{"formula": "Cu3 Ge1 In6 Se12 Te1 Tl1", "sg": "No. 146", "xc": "r²SCAN+rVV10", "ρ [g/cm3]": 5.71, "energy relative to competing phases [meV atom⁻¹]": 35, "energy of cohesion [eV atom⁻¹]": 3.42}
{"formula": "FePt2TaO8", "sg": "Immm", "case": "temperature: 300", "xc": "Boltzmann equation in the hybrid HSE06", "remark": "without scattering by spins, k-mesh untested", "Tr(κ_ph)/3 at 300 K at the HSE06 level [W m-1 K-1]": 26.5, "phonon thermal conductivity κ_ph in the direction where it is lowest, from the Boltzmann equation with HSE06 at 300 K [W m-1 K-1]": 20.02, "highest-to-lowest directional ratio of lattice thermal conductivity κ_l at 300 K obtained by solving the BTE with HSE06": 1.93}
{"formula": "Cd1 Hf1 S3", "sg": "No. 148", "xc": "HSE06", "calculated band gap E_g [eV]": 2.5}
{"formula": "zinc-blende ZnSe", "case": "temperature: 300", "xc": "r2SCAN", "lattice contribution to the c-axis thermal conductivity at 300 K from Boltzmann transport theory at the r2SCAN level [W m-1 K-1]": 19.70, "experimental value": "thermal conductivity 18 W/(m K) (300 K, CVD material)"}
{"formula": "Al2 Be1 N4 Si1", "sg": "No. 82", "case": "temperature: 300, grain: 20", "xc": "r²SCAN+rVV10", "r2SCAN Boltzmann-transport lattice thermal conductivity κ_l along the best-conducting direction at 300 K [W m-1 K-1]": 142.21, "r2SCAN-BTE orientationally averaged lattice thermal conductivity at 300 K in the isotopically pure limit [W m-1 K-1]": 139.59, "4ph scattering rate Γ_4ph normalised by the total rate for heat-carrying modes at 300 K (BTE with r2SCAN force constants) [%]": 1.6, "phonon mean free path at 50% cumulative lattice thermal conductivity at 300 K (BTE, r2SCAN) [nm]": 188.8, "lattice contribution to the thermal conductivity along a at 300 K (Boltzmann transport, r2SCAN functional) [W m-1 K-1]": 142.21, "κ_L along b at 300 K (r2SCAN, phonon BTE) [W m-1 K-1]": 142.21}
{"formula": "ordered Tl2SiTe2.5Se0.5", "sg": "No. 4", "xc": "r²SCAN+rVV10", "calculated band gap E_g [eV]": 0.9}
{"formula": "K1 O2 V1", "sg": "No. 166", "case": "temperature: 300", "xc": "Boltzmann equation in PET-OMat, on a structure that the potential relaxed and DFT didn't", "mean lattice thermal conductivity κ_L at 300 K (BTE, machine learning potential) [W m-1 K-1]": 6.15, "lattice thermal conductivity along the most conductive direction at 300 K from the Boltzmann transport equation with a machine-learned potential [W m-1 K-1]": 6.66, "κ_L along the lowest-κ direction at 300 K (MLIP, BTE) [W m-1 K-1]": 5.13, "lattice thermal conductivity anisotropy ratio κ_max/κ_min at 300 K (BTE, machine-learned potential)": 1.30, "orientation-averaged phonon thermal conductivity at 300 K excluding phonon-isotope scattering (BTE with MLIP force constants) [W m-1 K-1]": 6.18, "MLIP-BTE average phonon linewidth normalized by frequency at 300 K [%]": 3.63}
{"formula": "Sr3DyO4", "sg": "C2/m", "xc": "r²SCAN+rVV10", "remark": "4f moments left out", "total magnetic moment per atom [μB/atom]": 0.0}
{"formula": "Ca1 F2 Si1 Ti1", "sg": "No. 156", "xc": "r²SCAN, of the electrons alone, at long wavelengths", "n_max − n_min": 2.243, "real part of the refractive index": 3.841}
{"formula": "Ba4 Cs1 O16 Sb3 Sn2", "sg": "No. 123", "case": "temperature: 300", "xc": "Boltzmann equation in PET-MAD, on a structure that the potential relaxed and DFT didn't", "mean lattice thermal conductivity κ_L at 300 K (BTE, machine learning potential) [W m-1 K-1]": 3.07, "lattice thermal conductivity along the most conductive direction at 300 K from the Boltzmann transport equation with a machine-learned potential [W m-1 K-1]": 4.33, "κ_L along the lowest-κ direction at 300 K (MLIP, BTE) [W m-1 K-1]": 0.55, "lattice thermal conductivity anisotropy ratio κ_max/κ_min at 300 K (BTE, machine-learned potential)": 7.90, "orientation-averaged phonon thermal conductivity at 300 K excluding phonon-isotope scattering (BTE with MLIP force constants) [W m-1 K-1]": 3.09, "MLIP-BTE average phonon linewidth normalized by frequency at 300 K [%]": 3.02}
{"formula": "Ca1 Pd5", "sg": "No. 191", "case": "(10-10)-oriented surface", "xc": "r2SCAN", "surface energy [J m⁻²]": 1.4}
{"formula": "Al20 Fe7 Ga4", "sg": "No. 200", "xc": "PBEsol", "total magnetic moment per atom [μB/atom]": 0.0}
{"formula": "Na5(CN2)2(N3)", "sg": "I4/mmm", "xc": "HSE06", "calculated minimum direct energy gap [eV]": 4.04}
{"formula": "In1 Sc3 Te6", "sg": "No. 146", "xc": "r2SCAN", "total magnetic moment per atom [μB/atom]": 0.0}
{"formula": "Ag3 Au3 Ge4 P12 Si6", "sg": "No. 160", "case": "(10-10)-oriented surface", "xc": "r2SCAN", "remark": "may be polar", "surface energy [J m⁻²]": 1.0}
{"formula": "Al7 Ge1 Sc3 Zn1", "sg": "No. 63", "case": "(010)-oriented surface", "xc": "r2SCAN", "workfunction [eV]": 3.2}
{"formula": "AlSi2", "sg": "I41/amd", "case": "(112) surface", "xc": "r2SCAN", "workfunction [eV]": 4.7}
{"formula": "As2 La1 Th1", "sg": "No. 123", "case": "spin-orbit: if heavy", "xc": "the bands' velocities (r²SCAN, with PBEsol's spin-orbit correction)", "intraband plasma energy at the r2SCAN level [eV]": 4.17}
{"formula": "In1 N4 Y3", "sg": "No. 139", "xc": "an optimally tuned hybrid with spin-orbit coupling", "calculated band gap E_g [eV]": 1.7}
{"formula": "Cu1 Lu1 O2", "sg": "No. 131", "xc": "r²SCAN, with a core hole", "average O 1s binding energy (core-hole method) [eV]": 529.76, "ΔE_B of O 1s (max − min over sites) [eV]": 0.00}
{"formula": "barium hexafluorostannate", "sg": "No. 148", "xc": "HSE06", "calculated minimum direct energy gap [eV]": 7.85}
{"formula": "Li2CuSb", "sg": "F-43m", "xc": "r2SCAN", "ρ [g/cm3]": 5.30, "energy relative to competing phases [meV atom⁻¹]": 33, "energy of cohesion [eV atom⁻¹]": 2.87}
{"formula": "Ge13Se3", "sg": "Pmma", "xc": "HSE06", "calculated minimum direct energy gap [eV]": 0.28, "ρ [g/cm3]": 4.69, "energy relative to competing phases [meV atom⁻¹]": 29}
{"formula": "1T-tantalum disulphide", "xc": "vdW-DF3-opt2", "average volume per atom [Å³ per atom]": 19, "experimental value": "TaS2 (Fmm2): volume 35.06 Å³/atom (diffraction)"}
{"formula": "B6 C1", "sg": "No. 166", "xc": "r2SCAN", "shear modulus of elasticity [GPa]": 170, "elastic modulus [GPa]": 406}
{"formula": "Pt1 S4 Sn1", "sg": "No. 164", "case": "temperature: 300", "xc": "Boltzmann equation in r²SCAN+rVV10", "mean phonon thermal conductivity κ_ph at 300 K calculated using r2SCAN with van der Waals corrections [W m-1 K-1]": 33.3, "minimum over directions of the lattice thermal conductivity κ_l at 300 K from r2SCAN Boltzmann transport [W m-1 K-1]": 1.38, "ratio of largest to smallest principal lattice thermal conductivity at 300 K from the phonon Boltzmann equation at the r²SCAN level": 35.70, "average frequency-normalised phonon linewidth at 300 K (Boltzmann transport, r2SCAN) [%]": 1.10, "r2SCAN BTE coherent share of κ_lat at 300 K [%]": 0.00}
{"formula": "CrRu", "sg": "Pmma", "xc": "r2SCAN", "maximum local magnetic moment [Bohr magnetons]": 2.38, "μ_0M_s [T]": 0.00, "absolute value of the spin polarization at E_F [%]": 0.00, "energy change from FM to the most stable non-FM ordering [meV per magnetic atom]": -28}
{"formula": "K5InSe4", "sg": "P21/c", "xc": "r²SCAN+rVV10", "shear modulus of elasticity [GPa]": 6, "elastic modulus [GPa]": 16}
{"formula": "Na1 O2 Ta1", "sg": "No. 194", "case": "temperature: 300", "xc": "Boltzmann equation in PET-MAD, on a structure that the potential relaxed and DFT didn't", "wave-like tunneling fraction of κ_L at 300 K from the Boltzmann transport equation with a machine learning potential [%]": 0.00, "four-phonon scattering rate normalized to the total rate for heat-carrying phonons at 300 K (BTE with MLP force constants) [%]": 7.0, "phonon MFP at 50% of cumulative κ_L at 300 K from the Boltzmann transport equation with an MLIP [nm]": 66.8, "a-axis lattice thermal conductivity at 300 K (BTE, machine-learned potential) [W m-1 K-1]": 63.65, "lattice thermal conductivity along the b axis at 300 K from the Boltzmann transport equation with a machine-learning potential [W m-1 K-1]": 63.65, "lattice contribution to the c-axis thermal conductivity at 300 K from Boltzmann transport theory with a machine learning potential (MLP) [W m-1 K-1]": 8.55}
{"formula": "molybdenum(IV) telluride", "sg": "No. 164", "xc": "vdW-DF-cx", "formation energy per atom [eV atom⁻¹]": -0.2, "experimental value": "MoTe2 (P21/m): formation enthalpy -0.2902 eV/atom (powder, 298.15 K, quoted from O'Hare and Hope)"}
{"formula": "Al1 O1 Zr6", "sg": "No. 148", "xc": "isotropic Eliashberg theory in r²SCAN", "T_c (isotropic Migdal–Eliashberg) [K]": 2.6}
{"formula": "F1 O4 V2", "sg": "No. 8", "xc": "r²SCAN+U+rVV10", "total magnetic moment per atom [μB/atom]": 0.0}